{"formula": "ZrAlGe", "sg": "Cmcm", "xc": "DFT (r2SCAN)", "volume [Å³ per atom]": 18.3}
{"formula": "LiNbO3-type OsLiO₃", "xc": "DFT (r2SCAN)", "highest spin moment in any atom-centred sphere [μB]": 1.03, "average spin splitting within 1 eV below the valence band maximum [eV]": 0.054, "average spin splitting in the lowest 1 eV of unoccupied states [eV]": 0.060, "energy of the lowest competing magnetic order relative to the lowest altermagnetic order [meV per magnetic atom]": 115}
{"formula": "ZnPt₄La₂Sb₃", "sg": "P-4m2", "xc": "DFT (r2SCAN)", "g(E_F) [per eV per atom]": 0.43}
{"formula": "C16H14N2O4Zn", "sg": "P-1", "xc": "r²SCAN+rVV10", "electron effective mass at 5° from [110] [mₑ]": 28, "electron effective mass at 10° from [1−10] [mₑ]": 44}
{"formula": "ZnBi₂Cs₂Se₅", "sg": "Pnma", "xc": "r²SCAN+rVV10", "m_e* (DOS) [mₑ]": 1.2, "electron effective density of states (Nc) at 300 K [per cm³]": 3.3e+19, "CB1–CB2 separation [eV]": 0.00, "hole effective mass [mₑ]": 1.3, "density of states effective mass of holes [mₑ]": 2.9, "effective valence band density of states (300 K) [per cm³]": 1.2e+20}
{"formula": "ZnMoZr₂", "sg": "P4/mmm", "xc": "DFT (r2SCAN)", "Zr 4d orbital occupancy per atom": 3.2, "centroid of the occupied Zr 4d PDOS (E_F = 0) [eV]": -1.64, "Mo 4d orbital occupancy per atom": 5.5, "centroid of the occupied Mo 4d PDOS (E_F = 0) [eV]": -1.52, "Zn 3d orbital occupancy per atom": 9.9, "centroid of the occupied Zn 3d PDOS (E_F = 0) [eV]": -7.15}
{"formula": "NbN₂F₅", "sg": "Imm2", "xc": "r²SCAN+rVV10", "first-order pressure coefficient of the electronic gap [meV/GPa]": -17.2, "theoretical hydrostatic deformation potential of the gap (dE_g/dlnV) [eV]": 0.17, "theoretical derivative of the smallest direct gap with respect to ln V [eV]": 0.17, "bulk modulus B [GPa]": 9.8}
{"formula": "AuBaI₆", "sg": "P-1", "xc": "r²SCAN+rVV10", "theoretical VBM–CBM gap [eV]": 0.00}
{"formula": "Al₂Lu₄O₉", "sg": "P2₁/c", "xc": "r²SCAN + SOC", "SOC-induced valence-band spin splitting [meV]": 0.00, "VB spin-splitting coefficient α [eV Å]": 0.00, "conduction-electron spin splitting [meV]": 0.00, "linear spin-splitting coefficient of the conduction band [eV Å]": 0.00}
{"formula": "ThTl3", "sg": "Pm-3m", "xc": "DFT (r2SCAN)", "Th 6d orbital occupancy per atom": 2.9, "centroid of the occupied Th 6d PDOS (E_F = 0) [eV]": -2.31, "Th 5f orbital occupancy per atom": 0.4, "centroid of the occupied Th 5f PDOS (E_F = 0) [eV]": -1.20, "Tl 6s orbital occupancy per atom": 1.3, "centroid of the occupied Tl 6s PDOS (E_F = 0) [eV]": -6.37}
{"formula": "Pd2Pt4Bi", "sg": "C2/m", "xc": "DFT (r2SCAN)", "Pd 4d orbital occupancy per atom": 9.3, "centroid of the occupied Pd 4d PDOS (E_F = 0) [eV]": -2.84, "Pt 5d orbital occupancy per atom": 9.0, "centroid of the occupied Pt 5d PDOS (E_F = 0) [eV]": -3.02, "Bi 6s orbital occupancy per atom": 1.7, "centroid of the occupied Bi 6s PDOS (E_F = 0) [eV]": -11.54}
{"formula": "Ru₂NbCa", "sg": "P4/mmm", "xc": "DFT (r2SCAN)", "average interband ε₂ between 800 and 2500 nm": 25}
{"formula": "SiSe₂", "sg": "I-42d", "xc": "r²SCAN+rVV10", "volume [Å³ per atom]": 25.6, "expt.": "SiSe2 (Ibam): volume 28.25 Å³/atom (diffraction)"}
{"formula": "Au₁₄CuPd", "sg": "P4/mmm", "xc": "DFT (r2SCAN)", "closest Cu–Au contact distance [Å]": 2.84, "shortest Au–Au bond length [Å]": 2.85, "closest Pd–Au contact distance [Å]": 2.86}
{"formula": "InCuNiY", "sg": "F-43m", "xc": "DFT (r2SCAN)", "shear elastic modulus [GPa]": 31.0, "Young's modulus [GPa]": 84.4, "Poisson's coefficient ν": 0.36, "theoretical density [g/cm3]": 7.76, "bulk modulus B [GPa]": 102, "A^U": 0.14}
{"formula": "alpha-As₂Se₃", "xc": "r²SCAN+rVV10", "As 4s orbital occupancy per atom": 1.8, "As 4s-band center vs. VBM (occupied states) [eV]": -10.29, "As 4p orbital occupancy per atom": 2.9, "Se 4p orbital occupancy per atom": 4.3, "Se 4p-band center vs. VBM (occupied states) [eV]": -2.50}
{"formula": "Al₃RuLa₂", "sg": "R-3m", "xc": "DFT (r2SCAN)", "Drude plasma energy ħΩ_p [eV]": 3.60, "RMS Fermi velocity [×10⁵ m/s]": 3.90, "ρ_0λ product [×10⁻¹⁶ Ω m²]": 15.8}
{"formula": "C₁₂H₁₃N₅O₂S", "sg": "P-1", "xc": "r²SCAN + SOC", "SOC-induced valence-band spin splitting [meV]": 0.00, "VB spin-splitting coefficient α [eV Å]": 0.00, "conduction-electron spin splitting [meV]": 0.00, "linear spin-splitting coefficient of the conduction band [eV Å]": 0.00}
{"formula": "Zr₄ScN₄", "sg": "I4/m", "xc": "DFT (r2SCAN)", "Sc 3d orbital occupancy per atom": 1.7, "centroid of the occupied Sc 3d PDOS (E_F = 0) [eV]": -2.48, "Zr 4d orbital occupancy per atom": 2.6, "centroid of the occupied Zr 4d PDOS (E_F = 0) [eV]": -3.59, "N 2p orbital occupancy per atom": 4.1, "centroid of the occupied N 2p PDOS (E_F = 0) [eV]": -5.13}
{"formula": "PaFr₃F₈", "sg": "I4/mmm", "xc": "DFT (r2SCAN)", "average Bader charge of Fr [e]": 0.95, "average Bader charge of Pa [e]": 3.28, "average Bader charge of F [e]": -0.77}
{"formula": "Nd₂NCl₃", "sg": "Pbcn", "xc": "DFT (r2SCAN)", "m_e* (DOS) [mₑ]": 0.98, "electron effective density of states (Nc) at 300 K [per cm³]": 2.4e+19, "CB1–CB2 separation [eV]": 0.13, "hole effective mass [mₑ]": 2.9, "density of states effective mass of holes [mₑ]": 4.5, "effective valence band density of states (300 K) [per cm³]": 2.4e+20}
{"formula": "Pt4AlSi3", "sg": "Pm", "xc": "DFT (r2SCAN)", "Drude plasma energy ħΩ_p [eV]": 4.27, "RMS Fermi velocity [×10⁵ m/s]": 7.36, "ρ_0λ product [×10⁻¹⁶ Ω m²]": 20.7, "min. plasma freq. [eV]": 3.73, "ħω_p (max) [eV]": 4.81, "ρ_0λ along the best axis [×10⁻¹⁶ Ω m²]": 17.1}
{"formula": "Ga₄Zn₅Mg₂", "sg": "Immm", "xc": "DFT (r2SCAN)", "optical reflectivity R at 450 nm [%]": 78, "optical reflectivity R at 550 nm [%]": 76, "optical reflectivity R at 633 nm [%]": 76, "optical reflectivity R at 650 nm [%]": 75}
{"formula": "Hf2ZrPd9", "sg": "P4/mmm", "xc": "DFT (r2SCAN)", "Hf 5d orbital occupancy per atom": 2.7, "centroid of the occupied Hf 5d PDOS (E_F = 0) [eV]": -4.36, "Zr 4d orbital occupancy per atom": 2.8, "centroid of the occupied Zr 4d PDOS (E_F = 0) [eV]": -4.24, "Pd 4d orbital occupancy per atom": 9.2, "centroid of the occupied Pd 4d PDOS (E_F = 0) [eV]": -4.36}